Calculated properties

monoclinic InAl3As2SbP [No. 6] | r²SCAN (remark: without LO-TO splitting) | highest phonon wavenumber at q = 0 (without LO–TO splitting): 380 cm⁻¹
orthorhombic V-Pd compound V5Pd [No. 65], on the lattice of Nb5Pd | MACE-MPA-0 (machine-learned potential) (remark: without LO-TO splitting) | highest phonon wavenumber at q = 0 (without LO–TO splitting): 155 cm⁻¹
SrNiAuCd [R3m], +4.5% biaxial strain in the (11-20) plane, other dimensions held | PBEsol (remark: without LO-TO splitting) | highest phonon wavenumber at q = 0 (without LO–TO splitting): 181 cm⁻¹
trigonal hafnium titanium oxide Hf2Ti2O [No. 164] | HSE06 (remark: without LO-TO splitting) | highest phonon wavenumber at q = 0 (without LO–TO splitting): 459 cm⁻¹
monoclinic ZrTiGeSi3 [No. 5] | PBEsol (remark: without LO-TO splitting) | highest phonon wavenumber at q = 0 (without LO–TO splitting): 400 cm⁻¹
orthorhombic Zn4S3Se [No. 25] | r²SCAN (remark: without LO-TO splitting) | highest phonon wavenumber at q = 0 (without LO–TO splitting): 329 cm⁻¹
tetragonal V-Pd-Zn compound VPd2Zn [No. 123] | PET-OMAD-S (machine-learned potential) (remark: without LO-TO splitting) | highest phonon wavenumber at q = 0 (without LO–TO splitting): 260 cm⁻¹
rhombohedral hafnium titanium selenide Hf2TiSe6 [No. 148], +3% biaxial strain in the (0001) plane | rVV10 (remark: without LO-TO splitting) | highest phonon wavenumber at q = 0 (without LO–TO splitting): 209 cm⁻¹
cubic cadmium hafnium nitride CdHf3N4 [No. 221] | LDA (remark: without LO-TO splitting) | highest phonon wavenumber at q = 0 (without LO–TO splitting): 554 cm⁻¹
orthorhombic barium gold tin telluride BaAu2SnTe4 [No. 23] | MACE-MPA-0 (machine-learned potential) (remark: without LO-TO splitting) | highest phonon wavenumber at q = 0 (without LO–TO splitting): 173 cm⁻¹
zincblende CdS [No. 216], +0.8% uniaxial strain along [111] | LDA (remark: without LO-TO splitting) | highest phonon wavenumber at q = 0 (without LO–TO splitting): 245 cm⁻¹; vs experimental value: CdS (F-43m): highest zone-centre phonon 246 cm⁻¹ (film, 4.1 nm, 100 K, in situ resonant Raman)
hexagonal titanium niobium aluminum nitride TiNbAlN [No. 187] | PBEsol (remark: without LO-TO splitting) | highest phonon wavenumber at q = 0 (without LO–TO splitting): 589 cm⁻¹
tetragonal Na2GeN2 [No. 139] | LDA (remark: without LO-TO splitting) | highest phonon wavenumber at q = 0 (without LO–TO splitting): 964 cm⁻¹
ScAg2Zn [Fm-3m] | PET-OMAD-S (machine-learned potential) (remark: without LO-TO splitting) | highest phonon wavenumber at q = 0 (without LO–TO splitting): 223 cm⁻¹
orthorhombic Hf-Ni compound HfNi5 [No. 65], +3% biaxial strain in the (100) plane, other dimensions held | r²SCAN (remark: without LO-TO splitting) | highest phonon wavenumber at q = 0 (without LO–TO splitting): 234 cm⁻¹
Pd2PtAl [P4/mmm] | HSE06 (remark: without LO-TO splitting) | highest phonon wavenumber at q = 0 (without LO–TO splitting): 336 cm⁻¹
tetragonal strontium sulfide SrS2 [No. 140] | PBEsol (remark: without LO-TO splitting) | highest phonon wavenumber at q = 0 (without LO–TO splitting): 476 cm⁻¹; vs experimental value: SrS2 (C2/c): highest zone-centre phonon 474 cm⁻¹ (nanostructure, Raman)
monoclinic copper zinc gallium selenide CuZnGaSe3 [No. 8] | r²SCAN (remark: without LO-TO splitting) | highest phonon wavenumber at q = 0 (without LO–TO splitting): 263 cm⁻¹
tetragonal Hf4CB3 [No. 123] | PBEsol (remark: without LO-TO splitting) | highest phonon wavenumber at q = 0 (without LO–TO splitting): 591 cm⁻¹
tetragonal Nb-Ni-Mo compound Nb3NiMo4 [No. 123] | PET-OMat-S (machine-learned potential) (remark: without LO-TO splitting) | highest phonon wavenumber at q = 0 (without LO–TO splitting): 243 cm⁻¹
RuRh5 [Cmmm] | PBEsol (remark: without LO-TO splitting) | highest phonon wavenumber at q = 0 (without LO–TO splitting): 241 cm⁻¹
tetragonal AgCu2PS4 [No. 121] | PBEsol (remark: without LO-TO splitting) | highest phonon wavenumber at q = 0 (without LO–TO splitting): 468 cm⁻¹
BaYSe2F [P4/mmm] | PBEsol (remark: without LO-TO splitting) | highest phonon wavenumber at q = 0 (without LO–TO splitting): 431 cm⁻¹
triclinic indium gallium aluminum oxide In5GaAl2O12 [No. 1], +3% biaxial strain in the (100) plane, other dimensions held | r²SCAN (remark: without LO-TO splitting) | highest phonon wavenumber at q = 0 (without LO–TO splitting): 669 cm⁻¹
trigonal Ir-Ni-Cu compound IrNiCu [No. 156] | PBEsol (remark: without LO-TO splitting) | highest phonon wavenumber at q = 0 (without LO–TO splitting): 275 cm⁻¹
B3P2Sb [Imm2], at 6 GPa | r²SCAN (remark: without LO-TO splitting) | highest phonon wavenumber at q = 0 (without LO–TO splitting): 829 cm⁻¹
1T-PtS2, +1.12% shear strain between [1-100] and [0001] | r2SCAN+D3(BJ) (remark: without LO-TO splitting) | highest phonon wavenumber at q = 0 (without LO–TO splitting): 346 cm⁻¹; vs experimental value: PtS2 (P-3m1): highest zone-centre phonon 343 cm⁻¹ (film, Raman)
rhombohedral Ca2SSe [No. 166], -0.75% biaxial strain in the (0001) plane | PBEsol (remark: without LO-TO splitting) | highest phonon wavenumber at q = 0 (without LO–TO splitting): 269 cm⁻¹
InGaNAs [R3m], -3% biaxial strain in the (0001) plane | r²SCAN (remark: without LO-TO splitting) | highest phonon wavenumber at q = 0 (without LO–TO splitting): 573 cm⁻¹
YScAg4 [C2/m], +1.5% biaxial strain in the (010) plane | r²SCAN (remark: without LO-TO splitting) | highest phonon wavenumber at q = 0 (without LO–TO splitting): 214 cm⁻¹
cubic Mg6NPSb2 [No. 225] | SevenNet-l3i5 (machine-learned potential) (remark: without LO-TO splitting) | highest phonon wavenumber at q = 0 (without LO–TO splitting): 541 cm⁻¹
tetragonal Mg-Y-Hf compound Mg3Y2Hf [No. 123] | PET-OMAD-S (machine-learned potential) (remark: without LO-TO splitting) | highest phonon wavenumber at q = 0 (without LO–TO splitting): 237 cm⁻¹